Compound & Space group & Case & observed & Method & Remark & Result \\
\hline
6H-SiC & - & input structure: variant 1 in space group P63mc & - & vdW-DF-cx & doubtful: it includes the strain energy of another functional's geometry & energy per atom referenced to the P3m1 structure -0.22 meV per atom \\
BaCaZr2O6 & Pmm2 & - & - & DFT (PBE) & - & ρ 5.103 g/cm^3; mean nearest-neighbour distance 2.175 Å; cell parameter a 4.176 Å; unit-cell edge length b 8.335 Å; mean distance between the zirconium site and the 5 closest atoms 2.083 Å \\
Nb2CN & P-3m1 & +1% equibiaxial strain in (0001) & - & LAK & - & mean atomic volume 11.3 Å^3/atom \\
C & P43212 & - & C (cubic, Fd-3m): transverse speed of sound = 12.31 km/s (298 K, quasi-isotropic); C (diamond, Fd-3m): longitudinal speed of sound = 18.2 km/s (298 K), Debye temperature = 2200 K (approximate value) & DFT (PBEsol) & - & isotropic aggregate VP 17.39 km/s; speed of sound (shear waves, polycrystal) 11.81 km/s; Debye temperature from elastic constants 2165 K \\
SiO2 & Pna21 & - & SiO2 (alpha quartz, P3121): formation enthalpy = -910.94 kJ/mol, or -3.1471 eV/atom & RPBE & doubtful: it includes the strain energy of another functional's geometry & formation energy -2.67 eV/atom \\
Li2SbBiO6 & R3 & - & - & DFT (PBEsol) & - & formation energy -1.53 eV/atom \\
Janus SnSSe & - & - & - & optB88-vdW & - & elastic stiffness constant C33 30.50 GPa; elastic stiffness constant C44 10.03 GPa \\
rock salt PbTe & Fm-3m & - & Poisson's ratio = 0.256 (isotropic average of measured elastic constants), longitudinal speed of sound = 2910 m/s (300 K, ultrasonic pulse-echo), transverse speed of sound = 1610 m/s (rock-salt, ultrasonic), Debye temperature = 125 K (cubic, single crystal) & r²SCAN+rVV10 & - & isotropic Poisson ratio (VRH) 0.246; isotropic aggregate VP 3.183 km/s; speed of sound (shear waves, polycrystal) 1.847 km/s; Debye temperature from elastic constants 188.0 K \\
InS & - & two-dimensional (2D) nanosheet & - & DFT (PBE) & - & formation energy -0.56 eV/atom \\
ordered CrP0.5As0.5 & Pmn21 & - & - & DFT (PBE) & - & cell parameter a 3.149 Å; unit-cell edge length b 5.535 Å; c-axis length 6.079 Å; ρ 6.579 g/cm^3; mean nearest-neighbour distance 2.335 Å; minimum first-shell distance around P 2.293 Å \\
KNbSe3 & R3m & - & - & r2SCAN meta-GGA & - & ρ 4.425 g/cm^3; mean nearest-neighbour distance 2.631 Å; cell parameter a 7.231 Å; c-axis length 9.171 Å; average Se-site bond length (first coordination sphere) 2.384 Å \\
3R-MoS2 & R3m & at 2 GPa & MoS2 (P63/mmc) at ambient pressure: highest zone-centre phonon = 470 cm⁻¹ (300 K, infrared reflectivity) & optB88-vdW & without LO-TO splitting & top zone-centre optical mode 452 cm^-1 \\